Calculated properties

rhombohedral Bi1 F6 Ga1 (space group R3̄)
functional: SevenNet-l3i5 (machine-learned potential)
volume: 16 Å³ per atom

trigonal Hf1 Mn2 Pt9 (space group P3̄m1)
functional: DFT-HSE06
remark: doubtful
volume: 15 Å³ per atom

monoclinic Nb1 O8 Ta1 Y2 (space group P2)
functional: SOGGA11
remark: doubtful: this method may have relaxed the cell to another structure than the given one
volume: 13 Å³ per atom

monoclinic Br5 Cl1 Pb2 Sr1 (space group Cm)
functional: PET-OMAD-S (machine-learned potential)
volume: 34 Å³ per atom

orthorhombic Al2 S2 Se1 (space group Imm2)
functional: PET-OMAD-S (machine-learned potential)
volume: 22 Å³ per atom

tetragonal Au2 Cu1 Zn1 (space group I4̄m2)
functional: DFT-PBEsol
volume: 15 Å³ per atom

tetragonal lanthanum tantalate (space group I4₁/a)
functional: DFT (LDA)
volume: 13 Å³ per atom
observed: LaTaO4 (Cmc21): volume = 13.70 Å³/atom (diffraction)

PtTe2 (space group P-3m1), -1.6% biaxial strain in the (0001) plane
functional: DFT-r2SCAN
remark: doubtful
volume: 26 Å³ per atom
observed: unstrained PtTe2 (P-3m1): volume = 24.43 Å³/atom (diffraction)

monoclinic silver gallium sulfide (space group Cc)
functional: DFT-PBEsol
remark: doubtful: it relaxed to a cell whose proportions differ from the given one's by over 8%
volume: 21 Å³ per atom
observed: AgGaS2 (I-42d): volume = 21.30 Å³/atom (diffraction)

rhombohedral Bi3 K1 Mg4 (space group R3̄m)
functional: DFT-HSE06
volume: 32 Å³ per atom

tetragonal As1 Ca4 Cl1 S1 Se1 (space group I4̄m2)
functional: PET-MAD-S 1.6 (machine-learned potential)
volume: 25 Å³ per atom

trigonal P6 Re2 V3 W1 (space group P3̄1m)
functional: SevenNet-l3i5 (machine-learned potential)
volume: 13 Å³ per atom

orthorhombic K1 Na2 P1 (space group Pmmn), +1.5% (001) biaxial strain
functional: PET-OMAD-S (machine-learned potential)
volume: 28 Å³ per atom

tetragonal beryllium telluride (space group P4₂/mnm)
functional: vdW-DF2
volume: 25 Å³ per atom

tetragonal Au4 Ba1 Pt2 (space group I4/mmm)
functional: DFT-PBEsol
volume: 19 Å³ per atom

cubic Ag1 Cu1 Sn1 Zr1 (space group F4̄3m)
functional: DFT-r2SCAN
volume: 18 Å³ per atom

Si3C (space group P3m1)
functional: WC
volume: 15 Å³ per atom

orthorhombic Ge1 O4 Ti1 (space group Cmmm)
functional: DFT-PBEsol
volume: 10 Å³ per atom

magnesium metasilicate post-perovskite (space group Cmcm), uniaxial [010] strain of +1%
functional: DFT-PBEsol
volume: 8 Å³ per atom
observed: unstrained MgSiO3 (Pbca): volume = 10.42 Å³/atom (diffraction)

trigonal Al1 As4 Ga2 In1 (space group P3m1)
functional: DFT-HSE06
volume: 24 Å³ per atom

monoclinic As5 B4 Ga1 (space group Cm)
functional: DFT-r2SCAN
volume: 15 Å³ per atom

orthorhombic Co1 Nb4 Ru1 Ta4 (space group Cmmm)
functional: DFT-PBEsol
remark: doubtful: it relaxed to a cell whose proportions differ from the given one's by over 8%
volume: 16 Å³ per atom

tetragonal Ni8 Sn1 (space group I4/mmm), +3% (001) biaxial strain
functional: DFT-PBEsol
volume: 12 Å³ per atom

tetragonal B7 N5 P2 (space group I4̄m2), external pressure of 20 GPa
functional: PET-OMat-S+D3(BJ) (machine-learned potential)
volume: 7 Å³ per atom